Simulation summary

PuMoB4 [Pbam, No. 55] / r2SCAN / mean atomic volume: 11 A^3/atom
C16H12O10 [P-1] / r2SCAN+rVV10 / mean atomic volume: 9 A^3/atom
MgFeAs2O7 [P21/c, No. 14] / r2SCAN+U / mean atomic volume: 12 A^3/atom
ordered Mg2Sn0.5Si0.5 [R-3m, No. 166] / r2SCAN / mean atomic volume: 23 A^3/atom
V2Rh2C [R-3m] / r2SCAN / mean atomic volume: 12 A^3/atom
TiTaSn4 [I4/mcm, No. 140] / r2SCAN / mean atomic volume: 23 A^3/atom
GdRuSi [P4/nmm] / r2SCAN / mean atomic volume: 20 A^3/atom [experimental value: volume 19.11 Å³/atom (diffraction)]
LaZnAl3 [I-4m2] / r2SCAN / mean atomic volume: 21 A^3/atom
NbPd9Sb2 [P4/mmm, No. 123] / r2SCAN / mean atomic volume: 16 A^3/atom
Na2CaFeO4 [I-4, No. 82] / r2SCAN+U / mean atomic volume: 13 A^3/atom
AcAlH6 [R-3m, No. 166] / r2SCAN / mean atomic volume: 11 A^3/atom
LiTlRhF6 [Cmm2, No. 35] / r2SCAN / mean atomic volume: 14 A^3/atom
K2BaSb2O7 [I4/mmm, No. 139] / r2SCAN / mean atomic volume: 15 A^3/atom
Pd5Ge [C2/m, No. 12] / r2SCAN / mean atomic volume: 15 A^3/atom
Ca5Al5Sn [P-6m2] / r2SCAN / mean atomic volume: 25 A^3/atom
Sc4Pt3In [P4/mmm] / r2SCAN / mean atomic volume: 19 A^3/atom